Computed values

Q: What does r2SCAN+rVV10 give for NiSi2P2 [P21/c, no. 14]?
A: The volume per atom is 15.0 Å3/atom.

Q: What does r2SCAN+rVV10 give for ThScTl5In [Immm, no. 71]?
A: The volume per atom is 25.8 Å3/atom.

Q: What does r²SCAN give for LuCu4Ga [F-43m]?
A: The volume per atom is 14.1 Å3/atom.

Task: estimate the r2SCAN+rVV10 result for La2HgTe [I4/mmm, no. 139].
Answer: volume per atom 29.5 Å3/atom

Task: estimate the r²SCAN result for KBF4 [P-421c].
Answer: volume per atom 14.3 Å3/atom
In experiments on KBF4 (Pnma), the volume is 13.97 Å³/atom (diffraction).

Task: estimate the r2SCAN+rVV10 result for AlI3 [P21/c].
Answer: volume per atom 41.0 Å3/atom
Experiment gives it a volume of 41.17 Å³/atom (diffraction).

Q: What does r²SCAN give for CaPdGa3 [Cmcm, no. 63]?
A: The volume per atom is 19.0 Å3/atom.

Q: What does PBEsol give for Ti5WCuGe [Pmm2, no. 25]?
A: The volume per atom is 15.1 Å3/atom.

Q: What does r²SCAN give for LaZnSn [P-6m2, no. 187]?
A: The volume per atom is 26.4 Å3/atom.

Q: What does r²SCAN give for Ir3ZnGa2 [P4/mmm, no. 123]?
A: The volume per atom is 13.7 Å3/atom.

Task: estimate the r²SCAN result for spinel CdAl2Se4.
Answer: volume per atom 22.9 Å3/atom
In the lab, CdAl2Se4 (I-4) shows a volume of 25.20 Å³/atom (diffraction).

Q: What does r2SCAN+rVV10 give for PbScBr4F [C2/m, no. 12]?
A: The volume per atom is 26.9 Å3/atom.